DFT results

Calculations on ordered Cd<sub>0.25</sub>Zn<sub>0.75</sub>S<sub>0.75</sub>Se<sub>0.25</sub> in R3m, no. 160 with DFT (LDA) yield a calculated largest spacing between adjacent energy levels near the Fermi level of 1.281 eV and a calculated HOMO-LUMO energy gap ΔE<sub>HL</sub> of 1.281 eV.

With SevenNet-l3i5 (machine-learned potential), we obtain for the (11-20) face of β-NaS in P6<sub>3</sub>/mmc, no. 194 (9.0 Å thick film) an E<sub>surf</sub> of 0.35 J m-2.

With PET-OMAD-S+D3(BJ) (machine-learned potential), we obtain for P substituting for Se (6-fold site) in Sb4Se3Te3 in P-1 (1 in 9) a ΔE<sub>sub</sub> of 0.92 eV.

With DFT (LDA), we obtain for a sheet of α-GeSe in Pnma, no. 62 (1-layer) a calculated minimum direct energy gap of 1.086 eV. Experimentally, GeSe (Pnma) has a smallest direct gap of 1.52 eV (nanostructure, 4 layers, diffuse reflectance).

With PBE+D3(BJ), we obtain for Zr-site In in ZrWS<sub>4</sub> in P-6m2, no. 187 (1/4 substitution) an electronic density of states near the Fermi level (within about 0.4 eV) of 0.178 states/eV per atom.

With BLYP, we obtain for rhombohedral AgBiSe<sub>2</sub> a calculated largest spacing between adjacent energy levels near the Fermi level of 0.247 eV and a calculated HOMO-LUMO energy gap ΔE<sub>HL</sub> of 0.247 eV. As measured, AgBiSe2 (P-3m1) has a band gap of 0.6 eV (at an unstated temperature).

With DFT (r2SCAN), we obtain for the (010) face of Al<sub>2</sub>GeSiO<sub>7</sub> in Cm, no. 8 (7.8 Å thick film) a CBM depth below vacuum of 4.20 eV.

With DFT (r2SCAN), we obtain for the (001) face of ordered PdSi<sub>0.5</sub>Ge<sub>0.5</sub> in P2<sub>1</sub>, no. 4 (10.7 Å thick film) (remark: doubtful: it includes the strain energy of another functional's geometry) an E<sub>surf</sub> of 0.58 J m-2.

With DFT (r2SCAN), we obtain for Sb-site Sn (next to 1 Cd and 3 In) in SrInCdSb<sub>2</sub> in P3m1, no. 156 (8.33% Sn doping) a lattice parameter a of 4.956 Å, a lattice parameter c of 7.507 Å, an average bond length at the dopant site (4 nearest neighbors) of 2.927 Å and a volume change per atom of -0.397 %.

With DFT-PBEsol, we obtain for Zr-site La (site 1 of 2) in ordered Hf<sub>0.25</sub>Zr<sub>0.75</sub>O<sub>2</sub> in P-4m2, no. 115 (8.33% La doping) (remark: doubtful) a total magnetic moment per cell of 0.997 μ_B.

Calculations on the (110) surface of cubic BAs in F-43m (13.5 Å film) with LAK (remark: doubtful: it includes the strain energy of another functional's geometry) yield an E<sub>surf</sub> of 1.61 J m-2.

With DFT (LDA), we obtain for the (11-20) surface of Ca2N in R-3m (8.9 Å film) (remark: doubtful: it includes the strain energy of another functional's geometry) an E<sub>surf</sub> of 0.95 J m-2.

Calculations on ZnHfO<sub>3</sub> in R3c, no. 161 with WC yield an enthalpy of formation of -2.65 eV atom⁻¹.

Calculations on the (100) face of monoclinic CoGe (17.4 Å thick film) with optB86b-vdW (remark: doubtful: it includes the strain energy of another functional's geometry) yield an E<sub>surf</sub> of 1.96 J m-2.

With DFT-PBEsol, we obtain for the (10-10) face of CaMg<sub>2</sub> in P6<sub>3</sub>/mmc, no. 194 (16.1 Å thick film) an E<sub>surf</sub> of 0.70 J m-2.

With DFT-PBEsol, we obtain for the (010) face of WMo<sub>2</sub>C<sub>3</sub> in Cm, no. 8 (8.7 Å thick film) a WF of 4.46 eV.